Computed values

NaMnSi2O6 (C2/c) / r²SCAN / magnetization M 0.4 μB per atom
ZnEuSbF, slab cut parallel to the (100) plane, about 8 Å thick, with Bi for the outermost Sb / PBEsol / magnetization M 1.7 μB per atom
Fe-Ni compound Fe2Ni5 (R-3m, No. 166) / r²SCAN / magnetization M 1.3 μB per atom
Np2Pd2In (P4/mbm), (100) surface, 7.5 Å film / MGGAC (remark: not the ground state) / magnetization M 1.7 μB per atom
Ru2Co2NiAl5 (Amm2), (010) surface, 4.1 Å film / PBEsol / magnetization M 0.2 μB per atom
V2SnPt2Se10 (vanadium tin platinum selenide) (Cm, No. 8) / HSE06+D3(BJ) / magnetization M 0.2 μB per atom
ScGa2CrO6 (R3) / AK13 / magnetization M 0.3 μB per atom
V-Fe-Al compound V2Fe3Al (P4/mmm, No. 123) / PBEsol / magnetization M 0.1 μB per atom
Al2VO5 (aluminum vanadium oxide) (Cmcm, No. 63) / HSE06 / magnetization M 0.1 μB per atom
LaCrSe3 (lanthanum chromium selenide) (Pnma, No. 62), (010) facet, 5.9 Å film / r²SCAN / magnetization M 0.6 μB per atom
ScCoFeGe2 (scandium cobalt iron germanide) (I-4m2, No. 119), (100) facet, 7.7 Å film / HSE06 / magnetization M 0.8 μB per atom
Nb-Co compound NbCo2 (P6_3/mmc, No. 194), (10-10) facet, 4.1 Å film / HSE06 / magnetization M 1.1 μB per atom
Hf-Co-Ni compound Hf2CoNi6 (C2/m, No. 12) / PBEsol / magnetization M 0.1 μB per atom
MnNbO4 (I-4m2) / PBEsol / magnetization M 0.6 μB per atom
rock-salt plutonium monophosphide / HSE06 / magnetization M 2.5 μB per atom; vs measured: saturation moment per atom = 0.21 μB (NaCl type, extrapolated to 0 K)
Fe2Co2PtNi (P-3m1) / PBEsol+SOC / magnetization M 1.6 μB per atom
Co-Pt-Cu compound Co2PtCu2 (Immm, No. 71), (110) facet, 4.2 Å film / optPBE-vdW / magnetization M 0.7 μB per atom
Rb2TiF5 (rubidium titanium fluoride) (Immm, No. 71), (010) facet, 12.6 Å film / HSEsol / magnetization M 0.1 μB per atom
NaLiMnI4 (sodium lithium manganese iodide) (I-4, No. 82) / TASK / magnetization M 0.7 μB per atom
BiMnS2Cl (Pnma, No. 62), (010) facet, 7.7 Å film / HSE06 (remark: not the ground state) / magnetization M 1.0 μB per atom
dititanium carbide, slab cut parallel to the (100) plane, about 10 Å thick, with Zr for the outermost Ti / PBEsol / magnetization M 0.1 μB per atom
europium diselenide (Immm, No. 71) / SOGGA / magnetization M 2.0 μB per atom; vs measured: EuSe2 (tetragonal, I4/mcm): saturation moment per atom = 2.333 μB (single crystal, in a saturating field, 2 K, isothermal magnetisation)
Co3Cu (R-3m), (11-20) surface, 7.4 Å film / HISS (remark: doubtful: the cells may be in different spin or electronic states, so their differences needn't come from the stated change) / magnetization M 1.5 μB per atom
MnFeNiGa (F-43m), (110) surface, 6.0 Å film / HISS / magnetization M 1.8 μB per atom
Nb-Ir-Al compound Nb2IrAl3, slab cut parallel to the (10-10) plane, about 9 Å thick (on the ordered crystal's own axes), with Co for the outermost Al / HISS / magnetization M 0.2 μB per atom
Ruddlesden-Popper Fe2Sr3O6 (I4/mmm, No. 139), (101) facet, 11.2 Å film / AM05 (remark: not the ground state) / magnetization M 0.8 μB per atom
TiRh2, (010) film, about 12 Å thick, with Mn for the outermost Ti / r²SCAN / magnetization M 0.6 μB per atom
Nb3ReSe8 (niobium rhenium selenide) (Cm, No. 8), freestanding sheet, 2 layers / vdW-DF-cx / magnetization M 0.0 μB per atom
PdNiF6 (palladium nickel fluoride) (R-3, No. 148), (11-20) facet, 4.9 Å film / HISS / magnetization M 0.2 μB per atom
MnCo5 (P4/mmm), (101) surface, 11.9 Å film / r²SCAN (remark: doubtful) / magnetization M 2.0 μB per atom
L21 InAu2Ho / HSEsol / magnetization M 0.8 μB per atom
Al-Co-Ni-Cu compound AlCoNiCu (Pmmm, No. 47) / PBEsol / magnetization M 0.2 μB per atom